Comparing methods with experiment: volume

NaSn4(PO4)3 (R3c)
- measured: 16.06 Å³/atom (293 K, diffraction)
- calculated, r²SCAN+rVV10: 15.46 Å³/atom
- calculated, r2SCAN: 16.34 Å³/atom

LiYbPb (P-6m2)
- measured: 25.42 Å³/atom (293 K, diffraction)
- calculated, r2SCAN: 24.67 Å³/atom
- calculated, MACE-MPA-0 (machine-learned potential): 26.33 Å³/atom
- calculated, PBEsol: 23.97 Å³/atom

tetragonal KAlF4 (P4/mbm)
- measured: 13.05 Å³/atom (diffraction)
- measured: 13.06 Å³/atom (diffraction)
- calculated, PBE: 13.81 Å³/atom

Li4(OH)3Br (P21/m)
- measured: 12.19 Å³/atom (diffraction)
- calculated, PBEsol: 11.81 Å³/atom
- calculated, HSE06: 12.21 Å³/atom
- calculated, r2SCAN: 11.95 Å³/atom

K8HfMo6O24 (P21/c)
- measured: 17.63 Å³/atom (diffraction)
- calculated, r2SCAN: 17.72 Å³/atom

Cu3WO6 (Pa-3)
- measured: 11.75 Å³/atom (diffraction)
- calculated, r²SCAN+U: 11.76 Å³/atom
- calculated, r2SCAN: 11.68 Å³/atom
- calculated, HSE06: 11.84 Å³/atom

SrAg2Si2 (I4/mmm)
- measured: 20.11 Å³/atom (diffraction)
- calculated, PBE: 20.53 Å³/atom
- calculated, PBEsol: 19.54 Å³/atom
- calculated, LDA: 19.01 Å³/atom

C4H7ONICl (P-1)
- measured: 12.05 Å³/atom (110 K, diffraction)
- calculated, r²SCAN+rVV10: 11.67 Å³/atom

Cs2Ti2S9 (R3)
- measured: 26.77 Å³/atom (153 K, diffraction)
- calculated, r²SCAN+rVV10: 26.86 Å³/atom

Tb3CoGaS7 (P63)
- measured: 20.37 Å³/atom (173 K, diffraction)
- calculated, r2SCAN: 20.54 Å³/atom
- calculated, PBE: 20.38 Å³/atom

La21Fe8C12Sb7 (Fm-3m)
- measured: 23.02 Å³/atom (293 K, diffraction)
- calculated, r2SCAN: 23.48 Å³/atom

ErZn12 (I4/mmm)
- measured: 15.65 Å³/atom (diffraction)
- calculated, OFR2: 14.62 Å³/atom
- calculated, r2SCAN: 14.97 Å³/atom

Ce2Te4O11 (C2/c)
- measured: 15.55 Å³/atom (diffraction)
- calculated, r²SCAN+U: 15.8 Å³/atom

C4H8N2O6U (C2/c)
- measured: 10.05 Å³/atom (193 K, diffraction)
- calculated, r²SCAN+rVV10: 9.69 Å³/atom

C4H6S4 (P21/c)
- measured: 13.47 Å³/atom (293 K, diffraction)
- calculated, vdW-DF2: 13.72 Å³/atom
- calculated, HSE06+D3(BJ): 12.62 Å³/atom
- calculated, r²SCAN+rVV10: 12.5 Å³/atom

C24H16F4I2N2 (P-1)
- measured: 11.66 Å³/atom (173 K, diffraction)
- calculated, rVV10: 11.22 Å³/atom
- calculated, r²SCAN+rVV10: 10.96 Å³/atom
- calculated, PET-OMat-S+D3(BJ) (machine-learned potential): 11.47 Å³/atom